Within DFT (r2SCAN), intermetallic V₅Mo₄Ru in P4/mmm, no. 123 is found to have an average volume per atom of 14.1 Å³ per atom. sodium silver actinium chloride (Na₂AgAcCl₆) in R3, no. 146 was studied in r2SCAN+rVV10, where its average volume per atom equals 26.8 Å³ per atom. intermetallic WFePd₁₄ in P4/mmm, no. 123 was studied in DFT (r2SCAN), where its average volume per atom equals 14.8 Å³ per atom. Li₂RaGeS₄ in I4̄2m, no. 121 was studied in DFT (r2SCAN), where its average volume per atom equals 23.6 Å³ per atom. RbSe2Br6 in C2/c was studied in r2SCAN+rVV10, where its average volume per atom equals 37.6 Å³ per atom. Within DFT (r2SCAN), Y3CBi in Pm-3m is found to have an average volume per atom of 23.8 Å³ per atom. Mn₆CN₂ in P3̄1m, no. 162 was studied in DFT (r2SCAN), where its average volume per atom equals 10.9 Å³ per atom. gadolinium bismuth chromium oxide (GdBi₃Cr₄O₁₂) in Pm, no. 6 was studied in r2SCAN+U, where its average volume per atom equals 11.6 Å³ per atom. Within DFT (r2SCAN), lutetium actinium sulfide (LuAcS₃) in Cmcm, no. 63 is found to have an average volume per atom of 24.8 Å³ per atom. Sc4Ni3Zn in P4/mmm was studied in DFT (r2SCAN), where its average volume per atom equals 16.3 Å³ per atom. Within DFT (r2SCAN), NaTm(SO₄)₂ in P2₁/m, no. 11 is found to have an average volume per atom of 12.4 Å³ per atom. Within r2SCAN+rVV10, Nb₂NiSe₄S₂ in C2/m, no. 12 is found to have an average volume per atom of 20.6 Å³ per atom. C₂₄H₄₆Cl₂P₂Pd in P1̄, no. 2 was studied in r2SCAN+rVV10, where its average volume per atom equals 8.3 Å³ per atom. Cs6BaO4 in P63mc was studied in r2SCAN+rVV10, where its average volume per atom equals 27.6 Å³ per atom. barium strontium telluride (Ba₂SrTe₃) in Immm, no. 71 was studied in r2SCAN+rVV10, where its average volume per atom equals 41.1 Å³ per atom. Within r2SCAN+U, Tb5Mn2O12 in C2/m is found to have an average volume per atom of 12.8 Å³ per atom. Within DFT (r2SCAN), intermetallic MgRh₃In₃ in R3̄m, no. 166 is found to have an average volume per atom of 18.0 Å³ per atom. Within r2SCAN+rVV10, cesium scandium neptunium selenide (Cs₃Sc₂NpSe₆) in C2/m, no. 12 is found to have an average volume per atom of 30.5 Å³ per atom. intermetallic InAl₈ in I4/mmm, no. 139 was studied in DFT (r2SCAN), where its average volume per atom equals 17.0 Å³ per atom. francium osmium oxide (Fr₅OsO₆) in C2/m, no. 12 was studied in DFT (r2SCAN), where its average volume per atom equals 23.5 Å³ per atom. intermetallic Ba₅ZnIn₄ in P4/mmm, no. 123 was studied in DFT (r2SCAN), where its average volume per atom equals 37.8 Å³ per atom. Ba₆RhS₂Cl₃ in C2/m, no. 12 was studied in r2SCAN+rVV10, where its average volume per atom equals 32.6 Å³ per atom. strontium cerium silver selenide (SrCeAgSe₃) in Cmcm, no. 63 was studied in r2SCAN+rVV10, where its average volume per atom equals 26.8 Å³ per atom. As measured, CaAg2Ge2 (I4/mmm) has a volume of 20.49 Å³/atom (diffraction). calcium silver germanide (CaAg₂Ge₂) in I4/mmm, no. 139 was studied in DFT (r2SCAN), where its average volume per atom equals 20.4 Å³ per atom. lead cerium sulfide (PbCe₄S₈) in C2/m, no. 12 was studied in r2SCAN+rVV10, where its average volume per atom equals 29.9 Å³ per atom. Within DFT (r2SCAN), manganese nickel antimonide (Mn₂NiSb₆) in P3̄1m, no. 162 is found to have an average volume per atom of 23.4 Å³ per atom. Within DFT (r2SCAN), lanthanum yttrium hafnium nitride (La₂YHfN₄) in P2/m, no. 10 is found to have an average volume per atom of 15.3 Å³ per atom. CsZr₆CI₁₄ in Cmce, no. 64 was studied in r2SCAN+rVV10, where its average volume per atom equals 33.6 Å³ per atom. Within DFT (r2SCAN), intermetallic YMgGa₃ in Cmcm, no. 63 is found to have an average volume per atom of 20.5 Å³ per atom. intermetallic TiWCrMn in F4̄3m, no. 216 was studied in DFT (r2SCAN), where its average volume per atom equals 13.4 Å³ per atom. Within r2SCAN+rVV10, potassium silver bromide (KAg₃Br₆) in Cmmm, no. 65 is found to have an average volume per atom of 29.2 Å³ per atom. cesium silver copper bromide (Cs₂AgCu₂Br₆) in C2/m, no. 12 was studied in r2SCAN+U+rVV10, where its average volume per atom equals 30.8 Å³ per atom.